Simulation summary

| Crystal | Symmetry | Case | expt. | Functional | Remark | Calculated direct band gap [eV] |
|---|---|---|---|---|---|---|
| rubidium aluminate | Pna2_1 | - | - | HSE06@PBE | - | 5.369 |
| disodium telluride | - | (110) slab, about 8 Å thick, with lithium in place of the outermost sodium | - | HSE06@PBE | - | 2.988 |
| Al3SbAs2(11-20) surface | P3m1 | 6.3 Å thick | - | DFT-PBE | - | 0.199 |
| diantimony trisulfide | C2/m | ultrathin sheet, thickness of 2 layers | bulk Sb2S3 (Pnma): smallest direct gap = 1.72 eV (single crystal, optical absorption) | HSE03 | - | 1.502 |
| GeS | R3m | sheet, 1 layer | bulk GeS (Pnma): smallest direct gap = 1.6 eV (single crystal, room-temperature absorption) | PBE0@PBE | - | 4.203 |
| SnGe | F-43m | (110) surface, 10.8 Å film, hydrogen-capped | - | DFT-PBEsol | - | 0.544 |
| Sr4SSe3 | R-3m | - | - | RPBE | - | 3.038 |
| WMoS2Te2 | Cm | - | - | PBE0@PBE | - | 2.364 |
| In2AlSb2As | Imm2 | (100) surface, 4.4 Å film | - | DFT-PBE | - | 1.325 |
| cubic CsO4Cl | F-43m | - | - | PBE+D3(BJ) | doubtful: the cell's symmetry or starting geometry may have kept it from a lower structure | 5.192 |
| chalcopyrite CdGeAs2 | I-42d | (110) surface, 4.3 Å film | bulk CdGeAs2 (I-42d): band gap = 0.57 eV | DFT-r2SCAN | - | 1.160 |
| Hg2ZnTe3(010) surface | Imm2 | 13.8 Å thick | - | HSEsol | - | 1.127 |
| Al3P2As(010) surface | Imm2 | 5.9 Å thick | - | PBE0@PBE | - | 1.951 |
| In2PSb(11-20) surface | P3m1 | 8.9 Å thick | - | DFT-HSE06 | - | 1.556 |
| GaAl2P3 | - | (010) slab, ≈12-Å-thick layer, film plane {110} in the underlying cubic frame, outermost P exchanged for N | - | HSE06@PBE | - | 1.498 |
| ilmenite cadmium metatitanate(10-11) surface | R-3 | 8.7 Å thick | CdTiO3 (R-3): band gap = 3.98 eV (film, 125.07 nm, UV-Vis transmission) | DFT-r2SCAN | - | 3.279 |